DFT results

r²SCAN+rVV10 predicts that orthorhombic Na2CdBr4 (Cmmm) has an atomic volume of 28.2 Å³ per atom.
r2SCAN predicts that tetragonal RuCd2Sb (P42/mnm) has a compression modulus of 90 GPa.
r2SCAN predicts that β-MgH2 (Pa-3) has a compression modulus of 59 GPa. When MgH2 (PbO2 type) is measured, the bulk modulus is 44 GPa.
r2SCAN predicts that trigonal ZrSn2O6 (P-31m) has a ρ of 6.41 g cm⁻³, an energy relative to competing phases of 99 meV atom⁻¹ and an atomisation energy per atom of 5.64 eV per atom.
r2SCAN predicts that trigonal Li2TiO2 (P3m1) (remark: the magnetic order is undecided) has a maximum on-site magnetic moment of 0.38 Bohr magnetons, a magnetic polarization J of 0.00 T, an absolute value of the spin polarization at EF of 0.00 % and an energy of the lowest non-ferromagnetic order relative to the ferromagnetic state of 0.0 meV per magnetic atom.
HSE06 predicts that ζ-V2O5 has a theoretical direct gap Eg^dir of 3.21 eV. As measured, V2O5 (Pmmn) has a smallest direct gap of 2.3 eV (powder, diffuse reflectance).
r2SCAN predicts that tetragonal W2Re2Al3 (I4/mmm) has a mean linear thermal expansion coefficient at room temperature within the full quasi-harmonic approximation (r2SCAN) of 6.7 ppm/K and a fraction of the positive contribution to thermal expansion canceled by modes with negative Grüneisen parameters at room temperature (r2SCAN) of 0.00 %.
r²SCAN+rVV10 predicts that a (112) slab of tetragonal Zr2Co2SnTe (P-4m2) (ISPIN = 1) has a specific surface energy of 2.03 J/m2.
HSE06 gives rhombohedral BeSiTe2 (R3m) a theoretical band gap of 0.00 eV.
r2SCAN gives a (100) slab of cubic BaLaCu2O6 (Fm-3m) a specific surface energy of 1.17 J/m2.
r2SCAN gives a (331) slab of cubic Ba2Ge (Fm-3m) a specific surface energy of 0.44 J/m2.
r2SCAN gives monoclinic LiYMgMoN4 (Pc) an ion-clamped dielectric constant of 5.50, a lowest optical phonon frequency at Γ of 100 cm^-1, a highest optical phonon frequency for q → 0 including the nonanalytic term of 875 cm^-1 and a mean wavenumber of the polar vibrational modes of 304 cm^-1.